Simulation summary

Li<sub>2</sub>InBi (Fm-3m, #225), (211) surface; r2SCAN+rVV10 (remark: perhaps lowered by a distortion); surface energy: 0.49 J/m²
Sr<sub>3</sub>La(CN<sub>2</sub>)<sub>2</sub>F<sub>5</sub> (P1, #1); r2SCAN+rVV10; bulk modulus: 58 GPa
Nd<sub>5</sub>Ir<sub>2</sub>O<sub>12</sub> (C2/m, #12); r2SCAN meta-GGA; volume: 14.7 Å³ per atom
6H-SiC (P63mc); QSGW with the vertex; band gap by QSGW with the vertex: 3.47 eV; least direct gap by QSGW with the vertex: 4.66 eV [observed: band gap 3.0 eV (6H, UV-Vis-NIR transmission); SiC (cubic, F-43m): smallest direct gap 6.0 eV (300 K)]
NaMgSb (P4/nmm, #129); r2SCAN+rVV10; density: 3.47 g/cm³; energy above competing phases: -123 meV/atom; cohesive energy: 2.56 eV/atom
Fe<sub>2</sub>Pt<sub>3</sub>Al (P4/mmm, #123); r2SCAN meta-GGA (remark: the magnetic order is undecided); largest atomic moment: 3.30 μB; magnetisation: 0.00 T; size of the spin polarisation at Fermi level: 0.00 %; lead of parallel spins over the best other order: -1 meV per magnetic atom
Hf<sub>5</sub>C<sub>4</sub>N (Immm, #71); r2SCAN meta-GGA; density: 12.86 g/cm³; energy above competing phases: -2 meV/atom; cohesive energy: 8.01 eV/atom; states at Fermi level: 0.14 per eV per atom
InTaO<sub>4</sub> (C2/m, #12); HSE06 hybrid DFT; calculated least direct gap: 5.73 eV; calculated band gap with spin-orbit coupling: 5.18 eV
scheelite-type RbTcO<sub>4</sub>; HSEsol; calculated band gap: 5.14 eV
Ti<sub>2</sub>VO<sub>6</sub> (P4<sub>2</sub>/mnm, #136), (100) surface; r2SCAN meta-GGA; surface energy: 0.82 J/m²
In2SeS2 (I41/amd); HSE06 hybrid DFT; calculated band gap: 1.29 eV
Nb<sub>2</sub>Cu<sub>3</sub>Ga (P6<sub>3</sub>/mmc, #194), (11-22) surface; r2SCAN meta-GGA; surface energy: 2.04 J/m²
Bi2AsS (R-3m), (10-11) surface; r2SCAN+rVV10; work function: 4.25 eV
Ge4SeS3 (P-1), Pb on Se's site; r2SCAN+rVV10, against HSE06's band edges; defect's donor level, below the conduction-band bottom: 1.29 eV; defect's acceptor level, above the valence-band top: 0.98 eV; defect's deepest level, from the nearer band edge: 0.65 eV; peak of the defect's emission: 0.75 eV; defect's classical barrier to capture: 0.61 eV
vacancy-ordered double perovskite Rb2SnBr6 (Fm-3m); r2SCAN meta-GGA; net magnetic moment: 0.00 μB per atom
Sc<sub>2</sub>MgO (R-3m, #166), (10-14) surface; r2SCAN meta-GGA (remark: on (10−14), with the saddle 0.73 eV below the gas); barrier to splitting gaseous H2O in r2SCAN: 0.00 eV